According to LDA, AlInMn [Pmmm] (remark: doubtful: it includes the strain energy of another functional's geometry) has a ΔH_f of 0.0 eV/atom.
At the HSE06 level, WRh4 [I4/mmm] shows a mean atomic volume of 14 Å^3/atom.
According to SCAN+rVV10, ScIr2Ga [Fm-3m] (+2% biaxial strain in the (110) plane) has a mean atomic volume of 15 Å^3/atom.
According to PBEsol, Ca2AlTaO6 [Fm-3m] has a mean clamped-ion dielectric constant of 4.417, a static refractive index n(0) averaged over directions of 2.102 and a birefringence (n_e − n_o) of 0.000.
According to r2SCAN, RhCsKRbH6 [P3m1] has an electron effective mass m* of 0.63 mₑ.
According to PET-OMAD-S (machine-learned potential), Y2C3N6 [C2/m] (-4.5% biaxial strain in the (001) plane, other dimensions held) (remark: without LO-TO splitting) has a maximum zone-center phonon frequency (no LO-TO splitting) of 2152 cm^-1.
At the SevenNet-l3i5 (machine-learned potential) level, Zn3HgMg2O6 [P3m1] shows a polycrystalline shear modulus in the Voigt-Reuss-Hill approximation of 34.86 GPa, an E_VRH of 94.66 GPa, a C11 of 167.0 GPa, a C12 of 84.79 GPa, a C13 of 71.77 GPa and a C33 of 210.6 GPa.
According to HSE06, InHfSe [P4/nmm] (remark: without LO-TO splitting) has a maximum zone-center phonon frequency (no LO-TO splitting) of 226 cm^-1.
According to PBEsol, Y2Se2Te [P-3m1] (in the unit cell of Y2S2Te) (remark: without LO-TO splitting) has a maximum zone-center phonon frequency (no LO-TO splitting) of 224 cm^-1.
According to PBEsol+DMFT, niobium nitride (NbN) [I41md] (+1.2% (001) biaxial strain) has a maximum dynamically screened moment of a d shell in the paramagnetic state of 0.057 Bohr magnetons and a largest equal-time local magnetic moment of any d shell of 1.573 Bohr magnetons.
At the HSE06 level, Cd3SnSSe3 [R3m] (in the unit cell of SnGe3SSe3) shows a density of states N(E) averaged over approximately E_F ± 0.2 eV of 0.084 states/eV per atom.
When Li2AgSn (F-43m) is measured, the volume is 17.58 Å³/atom (diffraction). At the PBEsol level, Li2AgSn [F-43m] shows a mean atomic volume of 17 Å^3/atom.
At the PBEsol level, Al2PtMo [P4/mmm] shows a mean atomic volume of 14 Å^3/atom.
Measurements on GeTe (R3m) find a formation enthalpy of -33.5 kJ/mol. At the LDA level, cubic germanium telluride shows a ΔH_f of -0.1 eV/atom.
According to r2SCAN, CdZnCuMgSe4 [I-4] (under 2 GPa pressure) has a lowest zone-center optical phonon frequency (negative if imaginary) of 57.46 cm^-1.
At the PBEsol level, Ir3Re [P63/mmc] shows a ΔH_f of -0.1 eV/atom.
At the PET-OMat-S (machine-learned potential) level, PbAlO3 [P-31m] (+1% strain along [11-20], no Poisson relaxation) shows a strain energy of 0.850 meV atom⁻¹ and a uniaxial stress (tension positive) of 1.751 GPa.
At the PBEsol level, Al3GaN4 [I-42m] shows a bulk modulus of 198 GPa.
At the SCAN+rVV10 level, CoRhMo2 [Pmmm] shows a density of states N(E) averaged over approximately E_F ± 0.2 eV of 0.547 states/eV per atom and an avg. Fermi velocity v_F of 5.379 10⁵ m/s.
According to PET-MAD-S 1.6 (machine-learned potential), Sn4SiGe3 [Pmm2] (shear strain of +4.5% between the [001] and [100] directions) has a strain energy of 5.658 meV atom⁻¹ and a τ_shear of 1.481 GPa.
According to r²SCAN+D3(BJ), Al4Se3SCl4 [P1] has a mean atomic volume of 26 Å^3/atom.
According to HSE06, Be3ZnSeTe3 [Pm] (-2% biaxial strain in the (100) plane) has a mean atomic volume of 22 Å^3/atom.
According to r2SCAN, Y2Zr3Zn2 [R3m] has a mean atomic volume of 23 Å^3/atom.
According to PBEsol, CuPtMo [P-6m2] (remark: without LO-TO splitting) has a maximum zone-center phonon frequency (no LO-TO splitting) of 265 cm^-1.
In the lab, TaGeSi (P6222) shows a resistivity of 60 μΩ cm (298 K). According to r2SCAN, TaGeSi [I4mm] has a bulk resistivity at room temperature of 10 μΩ·cm.
At the PBEsol level, SrBa5O2S4 [C2/m] shows a bulk modulus of 53 GPa.
According to PBEsol, Rh5W3 [Amm2] (remark: doubtful: the average over energy may be far from the value at the Fermi level itself, and can even change the other way) has a density of states N(E) averaged over approximately E_F ± 0.2 eV of 0.806 states/eV per atom.
According to HSE03, Zn2Nb [Immm] (in the unit cell of NbPd2) has a calculated band-gap energy of 0.0 eV.
At the TASK level, MgSr2Se3 [Immm] (in the unit cell of Ca2MgSe3) shows a median ħω of optical transitions of 8.077 eV.
At the vdW-DF2 level, RhTa5 [P4/mmm] shows a density of states N(E) averaged over approximately E_F ± 0.4 eV of 0.928 states/eV per atom.
At the TPSS level, InHg2AgS4 [Cm] (remark: doubtful: it includes the strain energy of another functional's geometry) shows a ΔH_f of -0.2 eV/atom.
At the HSE06 level, Ta2SiC [R-3m] shows a mean atomic volume of 14 Å^3/atom.